1. AgAlTe2 (silver aluminum telluride) [R-3m]: GGA-PBEsol lattice constant a 4.048 Å, lattice constant c 20.12 Å
2. BaPt5 [P6/mmm], Zn substituting for Pt (6-fold site), 6.67% Zn: GGA-PBE lattice constant a 5.615 Å, lattice constant c 4.330 Å, mean distance from the doped site to its 6 nearest neighbours 2.693 Å, change in volume per atom -0.203 %
3. GeSe, sheet: GGA-PBE lattice constant a 3.974 Å, lattice constant b 4.257 Å, mean distance to the nearest neighbour 2.530 Å, height between the outermost atoms 2.602 Å, mean distance from Se to its 3 nearest neighbours 2.621 Å
4. hexagonal germanium dioxide, Ge-site Al (Al_Ge), x_Al = 11.1%: GGA-PBEsol lattice constant a 5.003 Å, lattice constant c 5.700 Å, mean distance from the doped site to its 4 nearest neighbours 1.765 Å, change in volume per atom 1.042 %
5. SnSSe [P3m1]: PBE+D3(BJ) lattice constant a 3.755 Å, lattice constant c 17.87 Å
6. Hg2CdSeTe2 [P3m1], Se-site As (As_Se), 1/4 substitution: r²SCAN lattice constant a 4.518 Å, lattice constant c 11.19 Å, mean distance from the doped site to its 4 nearest neighbours 2.595 Å, change in volume per atom -0.938 %
7. InGa4Sb5 [Cm], Al substituting for Ga (site 2 of 4), 1 in 12: GGA-PBEsol lattice constant a 14.53 Å, lattice constant b 4.377 Å, lattice constant c 10.74 Å, mean distance from the doped site to its 4 nearest neighbours 2.671 Å, change in volume per atom 0.157 %
8. Ba2LiInO4 [P4/mmm], La substituting for Ba, 12.5% La: GGA-PBEsol lattice constant a 4.170 Å, lattice constant c 8.108 Å, mean distance from the doped site to its 8 nearest neighbours 2.621 Å, change in volume per atom -0.556 %
9. scheelite-type sodium perrhenate: r²SCAN lattice constant a 5.335 Å, lattice constant c 11.58 Å, density 5.506 g/cm³, mean distance to the nearest neighbour 1.870 Å, shortest distance between two atoms 1.745 Å; vs experiment: a = 5.36, c = 11.72 Å (scheelite type), density = 5.24 g/cm³
10. h-scandium nitride, Sc-site Ga (Ga_Sc), 1/16 substitution: GGA-PBEsol lattice constant a 3.671 Å, lattice constant c 4.457 Å, mean distance from the doped site to its 5 nearest neighbours 2.136 Å, change in volume per atom -0.983 %
11. Na2H6SeSO10 [P1], Na-site K (K_Na) (site 1 of 2), 1/4 substitution: r²SCAN lattice constant a 5.660 Å, lattice constant b 5.656 Å, lattice constant c 8.185 Å, mean distance from the doped site to its 6 nearest neighbours 2.663 Å, change in volume per atom 5.608 %
12. alpha-SnS [Pnma]: r²SCAN lattice constant a 11.38 Å, lattice constant b 3.956 Å, lattice constant c 4.549 Å; vs experiment: a = 3.98, b = 4.33, c = 11.18 Å (orthorhombic layered, on the paper's own axes)